DFT results

With r2SCAN+rVV10, we obtain for Li₂CaPb [Fm-3m, no. 225] a volume of 21 Å³ per atom.
Calculations on Na₂AgPO₄ [I-42m, no. 121] with DFT-r2SCAN yield a volume of 14 Å³ per atom.
With DFT-r2SCAN, we obtain for Tl₃Zn₂F₇ [Cmmm, no. 65] a volume of 16 Å³ per atom.
With DFT-PBE, we obtain for LaPtI [Pnma, no. 62] a volume of 30 Å³ per atom.
With r2SCANh, we obtain for Sr2BiFeO6 [P21/c] a volume of 13 Å³ per atom.
With r2SCAN+rVV10, we obtain for B1 cesium iodide a volume of 57 Å³ per atom. In experiments on CsI (Pm-3m), the volume is 47.62 Å³/atom (diffraction).
With DFT-PBE, we obtain for CsRbAu₂ [Fm-3m, no. 225] a volume of 39 Å³ per atom.
With DFT-r2SCAN, we obtain for Na₃Ag₂Cu(CN)₆ [C2/m, no. 12] a volume of 17 Å³ per atom.